Simulation summary

At the mBEEF level, tetragonal NbVMo₂ (P4/mmm) shows a calculated E_g of 0.00 eV. According to LDA, cubic MgTiRhIn (F4̄3m) has a calculated E_g of 0.58 eV. At the LDA level, MgPt6Cu (Fm-3m) (remark: doubtful) shows a DOS near E_F (about ±0.2 eV) of 0.786 states/eV per atom. At the r2SCAN level, cubic TiRuAl₂ (F4̄3m) (+1.2% (001) biaxial strain) shows a volume of 14.4 Å³ per atom. At the r2SCAN level, hexagonal TaTi₃C₂N₂ (P6̄m2) shows a DOS near E_F (about ±0.2 eV) of 0.366 states/eV per atom. According to HSE12, monoclinic GaAlBNAs₂ (Cm) has a calculated E_g of 0.00 eV. At the PBEsol level, tetragonal Ca₂HgNAs (P4/mmm) shows an elastic stiffness coefficient c33 of 138.2 GPa, an elastic stiffness coefficient c44 of 38.63 GPa, a Hill-averaged Poisson ratio of 0.261, a polycrystalline longitudinal sound velocity of 4.510 km s⁻¹, a S-wave velocity of the polycrystalline material of 2.566 km s⁻¹ and a Debye characteristic temperature from elastic data of 313.6 K. According to r2SCAN, RbKZnSn (P21/m) (+3.6% biaxial strain in the (001) plane) has a lowest zone-center optical phonon frequency (negative if imaginary) of 40.48 1/cm. According to rev-vdW-DF2+U, cubic Mg₂Y (Fd3̄m) has a lowest zone-center optical phonon frequency (negative if imaginary) of 88.83 1/cm. At the PBEsol level, monoclinic AgCa₂Br₅ (C2/c) (remark: without LO-TO splitting) shows an ω_max(Γ) of 199 1/cm. At the r2SCAN+rVV10 level, monoclinic HfCl₂IBr (Pc) shows a calculated E_g of 2.97 eV. According to PBEsol, tetragonal ZrTe₄ (P4/mcc) has a calculated E_g of 0.00 eV. According to SCAN+rVV10, monoclinic CdZn₂SeTe₂ (P2) (uniaxial strain ε = +2.4% along [010]) has a strain energy of 2.586 meV atom⁻¹ and a tension-positive uniaxial stress of 1.639 GPa. At the MS-B86bl level, orthorhombic Zr₂ZnAl (Pmmm) shows a calculated E_g of 0.00 eV. According to BLYP, cubic K₂YO₆I (Fm3̄m) has a static k value of 16.0. According to LDA, tetragonal Cd₄S₂SeTe (I4̄2m) has a formation energy from the elements of -0.55 eV/atom. At the LDA level, orthorhombic Si₅C (Imm2) (pressurized to 6 GPa) shows a DOS near E_F (about ±0.2 eV) of 0.096 states/eV per atom, a directionally averaged bare plasma frequency of 1.976 eV and a directionally averaged resistivity–mean free path product of 65.17 10⁻¹⁶ Ω m². According to CHGNet 0.3.0 (machine-learned potential), rhombohedral CaYIrRh₃ (R3m) (+3.6% shear deformation between [0001] and [11̄00]) has a lowest zone-center optical phonon frequency (negative if imaginary) of 60.48 1/cm. At the LAK level, tetragonal CaPdAl₆ (P4/mmm) (-1.6% (001) biaxial strain) shows a DOS near E_F (about ±0.2 eV) of 0.266 states/eV per atom. At the HSE06 level, tetragonal SrPdSn₂Si (I4mm) shows a calculated E_g of 0.00 eV. According to OFR2, monoclinic CaGa₂SiP₃N (Cm) has a volume of 18.2 Å³ per atom. According to PBEsol+D3, CsNaLiLaI6 (R3) has a formation energy from the elements of -1.84 eV/atom. At the HSE06+D3(BJ) level, laitakarite (Bi₄Se₃) (R3̄m) (+1% (0001) biaxial strain) shows a calculated E_g of 0.00 eV. At the rSCAN level, hexagonal TiAl₂ (P6₂22) shows a volume of 16.7 Å³ per atom. Measurements on TiAl2 (Cmmm) find a volume of 16.09 Å³/atom (diffraction).